First-principles data

r2SCAN gives SrPd3As2 (C2/m) a volume of 19.1 Å³ per atom.
r2SCAN predicts that Cu2ZnGa (Fm-3m) has a volume of 12.7 Å³ per atom.
r2SCAN gives KHfF5 (Immm) a volume of 20.0 Å³ per atom.
Measurements on NaNbO3 (Pm-3m) find a volume of 12.24 Å³/atom (diffraction). r2SCAN predicts that cubic NaNbO3 has a volume of 12.3 Å³ per atom.